{"formula": "SrPtO3", "sg": "P6322", "xc": "DFT (PBEsol)", "heat of formation [eV per atom]": -1.61}
{"formula": "MnPd4", "sg": "P-1", "case": "under uniaxial strain of -0.5% in the [010] direction", "xc": "DFT (r2SCAN)", "longest Pd bond length in the first coordination shell [Å]": 2.786, "average transverse strain [%]": 0.179}
{"formula": "Zr2CoSb", "sg": "P21/m", "xc": "hybrid DFT (HSE06)", "lowest optical phonon frequency at Γ (imaginary shown as negative) [1/cm]": 89.61}
{"formula": "CsRbMgI4", "sg": "Cmcm", "xc": "WC", "remark": "doubtful: it includes the strain energy of another functional's geometry", "energy difference ΔE with respect to the I4mm ordered configuration [meV atom⁻¹]": 0.350}
{"formula": "LaTeO", "sg": "Cmce", "case": "biaxially strained by +0.5% in the (001) plane", "xc": "DFT (PBEsol)", "electronic density of states near the Fermi level (within about 0.4 eV) [states/eV per atom]": 0.224, "energy difference ΔE with respect to the unstrained lattice [meV atom⁻¹]": 0.414, "average in-plane normal stress (+ tensile, − compressive) [GPa]": 0.620}
{"formula": "Li2Ba7Sn2P12O40", "sg": "P-1", "xc": "DFT (r2SCAN)", "calculated band gap Eg [eV]": 4.72}
{"formula": "Cd2Be2SeTe3", "sg": "P3m1", "xc": "DFT (PBEsol)", "elastic stiffness constant C13 [GPa]": 31.36, "elastic stiffness constant C33 [GPa]": 115.7, "elastic stiffness constant C44 [GPa]": 18.81, "ν (Hill average)": 0.318, "polycrystalline longitudinal sound velocity [km/s]": 3.692, "isotropic aggregate VS [km/s]": 1.907}
{"formula": "BaTa4O6", "sg": "P4/mmm", "xc": "MACE-MPA-0 (machine-learned potential)", "remark": "without LO-TO splitting", "top zone-centre optical mode [1/cm]": 452}
{"formula": "Ta2Ag3", "sg": "I4/mmm", "xc": "revTPSS", "remark": "doubtful: it includes the strain energy of another functional's geometry", "heat of formation [eV per atom]": 0.30}
{"formula": "Ga4AsBi3", "sg": "R3m", "xc": "DFT (PBEsol)", "electronic density of states near the Fermi level (within about 0.2 eV) [states/eV per atom]": 0.112}
{"formula": "PbZn5S4Te2", "sg": "R3", "xc": "hybrid DFT (HSE06)", "heat of formation [eV per atom]": -0.71}
{"formula": "YAu2Al2", "sg": "I4/mmm", "xc": "GAM", "remark": "doubtful: it relaxed to a cell whose proportions differ from the given one's by over 8%", "volume per atom [Å^3/atom]": 20.0}
{"formula": "AsOF", "sg": "Cc", "case": "biaxially strained by +3% in the (100) plane, cell otherwise fixed", "xc": "DFT (r2SCAN)", "electron band mass [m_0]": 0.90}
{"formula": "SrRu2Se6", "sg": "P-31m", "xc": "DFT (PBEsol)", "electronic density of states near the Fermi level (within about 0.2 eV) [states/eV per atom]": 0.371, "Hill shear modulus [GPa]": 34.29, "polycrystalline Young's modulus (Hill) [GPa]": 89.97, "elastic stiffness constant C11 [GPa]": 140.7, "elastic stiffness constant C12 [GPa]": 83.98, "elastic stiffness constant C13 [GPa]": 50.48}
{"formula": "Y6ScGaN8", "sg": "P2/m", "xc": "WC", "remark": "doubtful: the gap is so narrow that the bands may be inverted", "electron band mass [m_0]": 0.18}
{"formula": "Ag2Cu7", "sg": "Immm", "xc": "DFT (PBEsol)", "electronic density of states near the Fermi level (within about 0.2 eV) [states/eV per atom]": 0.274, "Hill shear modulus [GPa]": 36.53, "polycrystalline Young's modulus (Hill) [GPa]": 101.3, "ν (Hill average)": 0.387, "polycrystalline longitudinal sound velocity [km/s]": 4.524, "isotropic aggregate VS [km/s]": 1.943}
{"formula": "CoNiGeSi", "sg": "Pm", "case": "biaxially strained by -1% in the (001) plane", "xc": "DFT (r2SCAN)", "length of lattice vector a [Å]": 5.111, "unit-cell parameter b [Å]": 3.252, "length of lattice vector c [Å]": 5.894, "ρ [g/cm3]": 7.402, "average nearest-neighbor distance [Å]": 2.277, "minimum first-shell distance around Si [Å]": 2.235}
{"formula": "NiZn2Al", "sg": "P63/mmc", "xc": "optB86b-vdW", "electronic density of states near the Fermi level (within about 0.2 eV) [states/eV per atom]": 0.259}
{"formula": "cubic barium metastannate", "sg": "Pm-3m", "xc": "MS2", "volume per atom [Å^3/atom]": 14.1, "measured": "volume 13.87 Å³/atom (diffraction)"}
{"formula": "RuIn2", "sg": "I4/mcm", "case": "on the lattice of RuSn2", "xc": "hybrid DFT (HSE06)", "electronic density of states near the Fermi level (within about 0.4 eV) [states/eV per atom]": 0.384, "Hill shear modulus [GPa]": 68.96, "polycrystalline Young's modulus (Hill) [GPa]": 154.4, "elastic stiffness constant C11 [GPa]": 132.9, "elastic stiffness constant C12 [GPa]": 66.62, "elastic stiffness constant C13 [GPa]": 7.71}
{"formula": "WRh7", "sg": "Fm-3m", "xc": "DFT (PBEsol)", "compression modulus [GPa]": 307}
{"formula": "Sr4ZnCdSi4O2S12", "sg": "P-4", "case": "+3% strain along the [100] axis, no transverse cell relaxation", "xc": "DFT (PBEsol)", "remark": "doubtful", "harmonic mean of the directional hole effective masses [m_0]": 1.330}
{"formula": "Ba3ScBi2O9", "sg": "P-3m1", "xc": "MACE-MPA-0 (machine-learned potential)", "Hill shear modulus [GPa]": 71.39, "polycrystalline Young's modulus (Hill) [GPa]": 177.2, "elastic stiffness constant C11 [GPa]": 204.5, "elastic stiffness constant C12 [GPa]": 65.09, "elastic stiffness constant C13 [GPa]": 71.11, "elastic stiffness constant C33 [GPa]": 203.1}
{"formula": "C12H14N4O6Cd", "sg": "P-1", "xc": "r2SCAN+D3(BJ)", "calculated Eg^dir [eV]": 2.900}
{"formula": "CsRbK2Sr4Bi4", "sg": "I4mm", "case": "biaxially strained by -0.8% in the (001) plane", "xc": "GLLB-SC", "electron band mass [m_0]": 0.21}
{"formula": "Ni4AuSn", "sg": "C2/m", "xc": "DFT (PBEsol)", "heat of formation [eV per atom]": -0.08}
{"formula": "Au8Ge", "sg": "I4/mmm", "xc": "DFT (PBEsol)", "elastic stiffness constant C44 [GPa]": 27.36, "ν (Hill average)": 0.456}
{"formula": "Pb3SnO", "sg": "Pm-3m", "xc": "SCAN+rVV10", "volume per atom [Å^3/atom]": 25.2}
{"formula": "MgCdCl2", "sg": "P63/mmc", "xc": "rVV10", "volume per atom [Å^3/atom]": 27.9}
{"formula": "Mg2Y3In", "sg": "P-3m1", "xc": "DFT (PBEsol)", "lowest optical phonon frequency at Γ (imaginary shown as negative) [1/cm]": 74.77}
{"formula": "Ti2Ta5", "sg": "I4/mmm", "case": "biaxially strained by -1.2% in the (100) plane", "xc": "DFT (r2SCAN)", "volume per atom [Å^3/atom]": 17.7}
{"formula": "CaAl2Te4", "sg": "I422", "case": "+1% biaxial strain in the (110) plane", "xc": "DFT (PBEsol)", "volume per atom [Å^3/atom]": 30.6}